Calculated properties

## CuAl2-type Zr2Ni
r2SCAN results
DOS within ~0.4 eV of E_F: 1.067 states/eV per atom
maximum zone-centre vibrational frequency of the computational cell: 206.7 1/cm

## rhombohedral ordered Mg0.5Cd0.25Zn0.25O in R-3m, no. 166
PET-OMat-S (machine-learned potential) results
V/N: 10.8 Å3/atom

## rhombohedral In2Al3As3Bi2 in R3m, no. 160, on the lattice of In2Al3As3Sb2
HSE06 results
DOS within ~0.2 eV of E_F: 0.041 states/eV per atom

## Cs3RbAg2P2 in Pm
HSE06 results
polycrystalline transverse sound velocity: 1.226 km s⁻¹
Θ_D (elastic): 125.5 K

## Fe2In3 in P-3m1
PET-OMat-S (machine-learned potential) results
lowest zone-center optical phonon frequency (negative if imaginary): 75.51 1/cm

## trigonal TiSi2C3 in P3m1, no. 156, +1% biaxial strain in the (10-10) plane
PET-OMAD-S+D3(BJ) (machine-learned potential) results
V/N: 11.1 Å3/atom

## monoclinic RbVOBr2Cl2 in C2, no. 5
SOGGA results
bulk modulus: 7 GPa

## trigonal Mg2Cd4S3Se3 in P3m1, no. 156
r2SCAN results
lowest zone-center optical phonon frequency (negative if imaginary): 24.41 1/cm
orientationally averaged electronic relative permittivity ε_r,∞: 5.173
static refractive index n(0) averaged over directions: 2.275

## monoclinic Y2Ga2AlBAs6 in C2, no. 5
PBEsol results
remark: doubtful: the cell and its end members may not have kept one structure
energy of mixing ΔE_mix (reference states: YGaAlAs3 and YGaBAs3, both in space group C2221): 3.794 meV/atom

## monoclinic Li2SrBr4 in C2/m, no. 12
PET-OMAD-S (machine-learned potential) results
heat of formation: -1.89 eV atom⁻¹

## rhombohedral La4Sc in R-3m, no. 166, at 0.5 GPa
HSE03 results
DOS within ~0.2 eV of E_F: 1.245 states/eV per atom

## trigonal CsScCdCl6 in P312, no. 149
GAM results
remark: doubtful
hole effective mass (harmonic mean over directions): 6.858 m0

## ZnCdTe2 in P3m1
rVV10 results
remark: without LO-TO splitting
ω_max(Γ): 185 1/cm

## Sn2Ge3SeTe4 in R3m, -2.4% biaxial strain in the (11-20) plane, other dimensions held
r²SCAN+rVV10 results
remark: doubtful: the gap is so narrow that the bands may be crossed or inverted
calculated band gap: 0.13 eV

## trigonal Pd2AuGaSn in P3m1, no. 156
PBEsol results
ρλ along the c-axis: 19.64 10⁻¹⁶ Ω m²

## orthorhombic ordered Mg0.2Zn0.8S0.6Te0.4 in Imm2, no. 44, +2% uniaxial strain along [100]
r2SCAN results
longest Te bond length in the first coordination shell: 2.739 Å
mean transverse normal strain: -0.586 %

## ZnP2 in Pna21
BEEF-vdW results
V/N: 20.4 Å3/atom
experimental value: ZnP2 (P41212): volume 19.99 Å³/atom (diffraction)

## Ca2AuO2Br in R-3m, -4.5% biaxial strain in the (0001) plane
r2SCAN results
static dielectric constant: 7.9

## cubic LuCu4In in F-43m, no. 216
PET-OMat-S (machine-learned potential) results
lowest zone-center optical phonon frequency (negative if imaginary): 107.3 1/cm

## orthorhombic TiRuIrPt in Pmmm, no. 47
PBEsol+DMFT results
largest long-lived d-shell local moment in the paramagnetic state: 0.168 Bohr magnetons
largest equal-time local magnetic moment of any d shell: 1.562 Bohr magnetons
m*/m_band: 1.127

## GeS2 in I-42d, +3% biaxial strain in the (001) plane
HISS results
calculated minimum direct band gap: 4.603 eV
strain energy E_s: 2.788 meV/atom
mean in-plane stress σ_∥ (positive = tensile): 0.623 GPa

## orthorhombic ordered PtGe0.5Si0.5 in Pmn21, no. 31
HSE06 results
calculated band gap: 0.00 eV

## rhombohedral BaB2PbO6 in R-3, no. 148, +3% biaxial strain in the (10-10) plane
PBEsol results
lowest zone-center optical phonon frequency (negative if imaginary): 68.55 1/cm
orientationally averaged electronic relative permittivity ε_r,∞: 4.020
static refractive index n(0) averaged over directions: 2.005

## rhombohedral ordered Ga0.4In0.6N in R3m, no. 160
PBEsol results
V/N: 13.8 Å3/atom

## ZrSnS4 in P-3m1, 1 + 1 superlattice
r²SCAN+D3(BJ) results
remark: doubtful: two programs disagree under rev-vdW-DF2
c-axis component of the lattice thermal conductivity tensor at 300 K: 2.241 W m⁻¹ K⁻¹

## Ga5P4Sb in I-4m2
WC results
remark: doubtful: it includes the strain energy of another functional's geometry
heat of formation: -0.31 eV atom⁻¹

## tetragonal LaRu2Si2N in I4/mmm, no. 139, -1.5% uniaxial strain along [110]
r2SCAN results
DOS within ~0.2 eV of E_F: 0.260 states/eV per atom
strain energy E_s: 2.296 meV/atom
tension-positive uniaxial stress: -2.970 GPa

## rhombohedral BaNi2Cd in R-3m, no. 166, on the lattice of BaRh2Cd
WC results
DOS within ~0.2 eV of E_F: 0.756 states/eV per atom
average electron speed at the Fermi level: 4.154 10⁵ m/s

## hexagonal KNbS2 in P63/mmc, no. 194
PET-OMat-S+D3(BJ) (machine-learned potential) results
V/N: 19.7 Å3/atom
experimental value: volume 19.65 Å³/atom (diffraction)

## tetragonal V4RhAu3 in I4/mmm, no. 139
WC results
DOS within ~0.2 eV of E_F: 0.962 states/eV per atom

## tetragonal SrLi2PtPb in I4mm, no. 107
HSE06 results
calculated band gap: 0.00 eV

## trigonal TiSnS3Te in P3m1, no. 156
rVV10 results
V/N: 23.9 Å3/atom